## HfW2B4 (Immm), interstitial H
r2SCAN results
remark: in a cell of 28 atoms
binding energy of an extra hydrogen atom to the host lattice: -1.55 eV
volume change on inserting one H atom: 3.2 Å³

## CHf₆O₁₄ (No. 2)
PBEsol results
density ρ: 9.03 g/cm^3
decomposition energy (negative if stable): 38 meV atom⁻¹

## NaCaGeTeSe2 (C2/m)
the study of doping limits (r²SCAN+rVV10, against HSE06's band edges) results
p-type doping limit relative to the valence band maximum: 1.03 eV
n-type dopability limit below the conduction-band minimum (CBM): 1.40 eV
minimum of the electron and hole doping limits: 1.03 eV

## Na₃NbO₄ (No. 217)
r2SCAN results
bulk modulus K: 72 GPa

## Ge3Te4 (R-3m), (01-15) surface
r²SCAN+rVV10 results
work function: 4.65 eV

## Ca₂O₉Ti₅ (No. 1)
r²SCAN+U results
density ρ: 4.33 g/cm^3
decomposition energy (negative if stable): 25 meV atom⁻¹

## CuLiTe₂Zn (001) (No. 115)
r2SCAN results
remark: may be polar
surface formation energy: 1.15 J/m^2

## CsN₁₆Si₈TiW₃ (No. 187)
r2SCAN results
heat of formation: -1.16 eV/atom

## CoFe₄Te₄ (No. 25)
r2SCAN results
largest site-resolved magnetic moment: 3.07 μ_B
saturation magnetic polarisation Js: 0.00 T
FM stabilisation energy against the most favourable competing order: -115.9 meV per magnetic atom

## Rb2Sc6Te9 (P-62m)
r²SCAN+rVV10 results
theoretical band gap Eg: 0.00 eV

## Hf₂O₅Sn (No. 14), Sc_Hf
r²SCAN+rVV10, against HSE06's band edges results
distance of the deepest charge transition level from the closer band edge: 0.54 eV
dopant acceptor ionisation energy from the valence-band edge: 0.54 eV

## CaO (Cmcm)
GW (G0W0 from r²SCAN) results
theoretical band gap Eg: 5.62 eV
observed: CaO (Fm-3m): band gap = 7.0 eV

## DyKS₂ (No. 166)
HSE06 results
volume per atom: 25.9 Å³ per atom
observed: volume = 25.68 Å³/atom (294 K, diffraction)

## AlLiS₄Zn₂ (No. 31)
an optimally tuned hybrid (PBE-based, with a spin-orbit correction) results
theoretical band gap indirectness (E_dir − Eg) from the optimally tuned hybrid: 0.00 eV

## BiNa₂O₆Sb (0001) (No. 146)
r2SCAN results
surface formation energy: 0.34 J/m^2

## Ba3Ga3Ge2NbO14 (P321)
r2SCAN results
bulk modulus K: 96 GPa

## Cs₂Ge₃Ir₂Pt (No. 63)
r2SCAN results
density ρ: 8.35 g/cm^3
decomposition energy (negative if stable): 54 meV atom⁻¹
E_coh per atom: 4.46 eV/atom
N(EF): 0.18 per eV per atom

## CuGe₆Te₇ (No. 148)
r²SCAN+rVV10 results
density ρ: 5.82 g/cm^3
decomposition energy (negative if stable): 41 meV atom⁻¹
E_coh per atom: 3.31 eV/atom
N(EF): 0.09 per eV per atom

## P₄Rh₄U₃ (No. 71), Heᵢ
r2SCAN results
binding energy of an extra helium atom to the host lattice: -2.84 eV
volume change on inserting one He atom: 7.2 Å³
net cell magnetic moment change ΔM for one added He atom: 0.89 μ_B

## NbTa (114) (No. 129)
r2SCAN results
surface formation energy: 2.72 J/m^2

## O₂Ti (No. 12)
HSE06 results
theoretical direct gap Eg^dir: 3.89 eV
observed: O2Ti (anatase, I41/amd): smallest direct gap = 3.5 eV

## B₄Ga₃InO₁₂ (No. 15)
r²SCAN+rVV10 results
energy separation to the next conduction band at the CBM: 0.93 eV
minimum splitting between the top two valence bands near the VBM: 0.00 eV
hole effective mass in the lightest direction: 2.87 m_0
effective hole mass mh* along the direction of largest mass: 16.81 m_0
energy separation between the VBM and the opposite-spin valence band edge: 0.00 eV
energy separation between the highest and second-highest valence bands at the VBM k-point: 0.22 eV

## CaGa₂Ni (No. 63)
r2SCAN results
total magnetic moment per atom: 0.00 μ_B/atom

## Ba₂GePdSi₂ (No. 4)
r²SCAN+rVV10 results
heat of formation: -0.64 eV/atom

## BaGa₄O₇ (31-1) (No. 15)
r2SCAN results
surface formation energy: 1.03 J/m^2

## Mn₄MoN₅ (No. 87)
r2SCAN results
density ρ: 6.76 g/cm^3
decomposition energy (negative if stable): 111 meV atom⁻¹
E_coh per atom: 4.75 eV/atom
N(EF): 0.33 per eV per atom

## MgNZr₂ (No. 194)
r2SCAN results
bulk modulus K: 106 GPa

## As₂O₆Pb (No. 162)
G0W0 from r²SCAN (with r²SCAN's spin-orbit coupling added) results
theoretical direct bandgap Eg,dir (G0W0 with SOC): 4.94 eV
theoretical offset of the smallest direct gap above the band gap in G0W0 with SOC: 0.43 eV

## GeO₆TeTl (No. 149)
HSE06 results
theoretical direct gap Eg^dir: 2.15 eV
theoretical band gap with SOC: 1.73 eV

## AcFe₉Si₄ (No. 194)
r2SCAN results
bulk modulus K: 125 GPa

## AlO₆Sc₂Y (No. 36)
r2SCAN results
density ρ: 4.32 g/cm^3
decomposition energy (negative if stable): 85 meV atom⁻¹
E_coh per atom: 6.95 eV/atom

## IrRu (No. 129)
r2SCAN results
heat of formation: 0.00 eV/atom